{"compound": "Sr2As2O2Se3", "space_group": "No. 12", "method": "r²SCAN+D3(BJ)", "hole effective mass (harmonic mean over directions) [m₀]": 0.297}
{"compound": "Li3Au3HF5", "space_group": "Cm", "method": "TASK", "remark": "doubtful", "hole effective mass (harmonic mean over directions) [m₀]": 2.506}
{"compound": "MnSn2 (manganese distannide)", "space_group": "No. 140", "method": "N12", "atomic volume [Å^3/atom]": 18.5, "experiment": "volume 20.13 Å³/atom (diffraction)"}
{"compound": "Pb2Cd2SeSTe2", "space_group": "No. 6", "method": "r²SCAN", "remark": "without LO-TO splitting", "highest-frequency Γ mode without LO–TO splitting [cm-1]": 193}
{"compound": "Mg2CuN2", "space_group": "No. 12", "method": "r²SCAN+rVV10", "atomic volume [Å^3/atom]": 12.5}
{"compound": "WCu3", "space_group": "No. 221", "system": "cell parameters taken from WRu3", "method": "AM05", "DOS within ~0.2 eV of EF [states/eV per atom]": 1.665, "Fermi velocity averaged over the Fermi surface [10⁵ m/s]": 1.908, "spin polarisation of the electronic states near the Fermi level [%]": -26.26, "maximum site-projected spin moment [Bohr magnetons]": 0.583}
{"compound": "Ti3ReNi2", "space_group": "No. 123", "method": "HISS", "DOS within ~0.2 eV of EF [states/eV per atom]": 0.593}
{"compound": "SnSi7", "space_group": "Cm", "system": "-1.6% biaxial strain in the (001) plane", "method": "PBEsol", "lowest Γ-point phonon frequency excluding acoustic modes (imaginary reported as negative) [cm-1]": 59.08}
{"compound": "ordered Ge0.25Si0.75", "space_group": "No. 156", "system": "(0001)-plane biaxial strain: -2.4%", "method": "mBEEF", "calculated electronic band gap [eV]": 0.72}
{"compound": "ordered InP0.6As0.4", "space_group": "No. 5", "method": "HSE06", "calculated direct gap Eg,dir [eV]": 0.965, "experiment": "InP0.6As0.4 (alloy, F-43m): band gap 0.93 eV (film, 4 K, photoluminescence)"}
{"compound": "TiNbRu3Al", "space_group": "No. 38", "method": "SCAN", "remark": "doubtful: it includes the strain energy of another functional's geometry", "formation enthalpy [eV per atom]": -0.82}
{"compound": "Ni2CuAl", "space_group": "Fm-3m", "method": "r²SCAN", "formation enthalpy [eV per atom]": -0.36, "experiment": "Ni2CuAl (alloy, Pm-3m): formation enthalpy -155.6 kJ/mol, or -0.4032 eV/atom (high-temperature direct reaction calorimetry)"}